DFT results

| Crystal | Space group | Functional | Result | measured |
|---|---|---|---|---|
| fluorite-type platinum dialuminide | Fm-3m | DFT-r2SCAN | Poisson's ratio (Hill) 0.359; v_L (polycrystal) 5.016 km s⁻¹; transverse sound velocity v_t of the polycrystalline aggregate 2.354 km s⁻¹; elastic-constant Debye temperature T_D 306.1 K | - |
| CoNi3S4 | P-43m | DFT-PBEsol | Poisson's ratio (Hill) 0.303; v_L (polycrystal) 4.522 km s⁻¹; transverse sound velocity v_t of the polycrystalline aggregate 2.402 km s⁻¹; elastic-constant Debye temperature T_D 318.5 K | - |
| body-centered cubic molybdenum | - | DFT (LDA) | Poisson's ratio (Hill) 0.304; v_L (polycrystal) 6.616 km s⁻¹; transverse sound velocity v_t of the polycrystalline aggregate 3.513 km s⁻¹; elastic-constant Debye temperature T_D 473.9 K | Poisson's ratio = 0.321 (bcc, 293 K), longitudinal speed of sound = 6475 m/s, or 6.475 km/s (293 K), transverse speed of sound = 3505 m/s (293 K), Debye temperature = 474 K (from the elastic constants, on a single crystal) |
| rock-salt indium arsenide | - | SOGGA | Poisson's ratio (Hill) 0.332; v_L (polycrystal) 4.028 km s⁻¹; transverse sound velocity v_t of the polycrystalline aggregate 2.021 km s⁻¹; elastic-constant Debye temperature T_D 240.0 K | InAs (F-43m): Poisson's ratio = 0.3, longitudinal speed of sound = 4.35 km/s, transverse speed of sound = 2.35 km/s; InAs (cubic, F-43m): Debye temperature = 248 K (300 K) |
| Nb3Zn | Pm-3n | SevenNet-0 (machine-learned potential) | Poisson's ratio (Hill) 0.414; v_L (polycrystal) 4.801 km s⁻¹; transverse sound velocity v_t of the polycrystalline aggregate 1.837 km s⁻¹; elastic-constant Debye temperature T_D 239.9 K | - |
| ScAgCuIn | F-43m | DFT-PBEsol | Poisson's ratio (Hill) 0.345 | - |
| YbPtSb | F-43m | DFT-PBEsol | Poisson's ratio (Hill) 0.326; v_L (polycrystal) 3.551 km s⁻¹; transverse sound velocity v_t of the polycrystalline aggregate 1.804 km s⁻¹; elastic-constant Debye temperature T_D 211.3 K | - |
| Ba3GeO | Pm-3m | SevenNet-l3i5 (machine-learned potential) | Poisson's ratio (Hill) 0.318; v_L (polycrystal) 3.400 km s⁻¹; transverse sound velocity v_t of the polycrystalline aggregate 1.757 km s⁻¹; elastic-constant Debye temperature T_D 183.2 K | - |